First-principles data

Crystal; Symmetry; System; measured; Theory; Remark; Theoretical E_g [eV]
LaNiIO₆; P312, #149; -; -; HSE; -; 3.94
CdAl₄As₄S; Cm, #8; -; -; r²SCAN+rVV10; -; 2.01
rhombohedral FeF3; R-3c; -; -; HSE; -; 5.46
α-stannous pyrophosphate; -; -; -; HSE; -; 4.47
MAX-phase Mo₂GaC; -; -; band gap 0 eV (MAX phase, a metal, no gap); GGA-PBEsol; -; 0.00
Ba₄SnS₅; R3̄m, #166; -; -; r²SCAN+rVV10; -; 1.61
Ruddlesden-Popper Sr₃Fe₂O₆; -; -; -; HSE; -; 3.32
RaBiO2I; Cmcm; -; -; HSE; -; 3.90
ScFe₈Ga₄; I4/mmm, #139; -; -; r²SCAN; -; 0.00
Ba₂Bi₂O₂Te₃; C2/m, #12; -; -; r²SCAN+rVV10; -; 1.50
Sr₂Ta₂O₇ (strontium pyrotantalate); P2₁/c, #14; -; Sr2Ta2O7 (Cmcm): band gap 4.6 eV (powder); r²SCAN; -; 3.54
K₆Si₂OS₆; P2₁/c, #14; -; -; r²SCAN; -; 3.82
P₄S₁₀ (phosphorus pentasulfide); P1̄, #2; -; -; GW (G₀W₀@r²SCAN); -; 4.17
Be₃Al₂Si₆O₁₈ beryl; -; -; band gap 8.9 eV (single crystal, 300 K, estimate from VUV reflection and luminescence excitation spectra); HSE; -; 7.23
Li5InCl8; Cmmm; -; -; G0W0 with spin-orbit coupling; -; 6.87
B-phase vanadium dioxide; -; -; band gap 0.6 eV (give or take 0.1, in a phase that strain holds, at an unstated temperature, by infrared spectroscopy and ellipsometry, on a twinned crystal); HSE; -; 1.22
Cu₃MgV₄O₁₄; P1, #1; -; -; r²SCAN+U+rVV10; -; 2.03
Rb3BAs2; C2/c; -; -; an optimally tuned hybrid with spin-orbit coupling; -; 2.64
Bi₃ScO₆; Ia3̄, #206; start: r²SCAN; -; GW (G₀W₀@r²SCAN); -; 3.51
SiSeS; P2₁/c, #14; -; -; HSE; -; 3.69
In₄Bi₃P; P4̄3m, #215; -; -; HSE; -; 0.00
Er₂Cu(SeO₄)₂(TeO₃)₂; P1̄, #2; -; -; r²SCAN+U; 4f levels left out; 2.55
Mn2Pd3CuIn2; R3m; -; -; r²SCAN; -; 0.00
La2TiN3; C2/c; -; -; r²SCAN; -; 0.00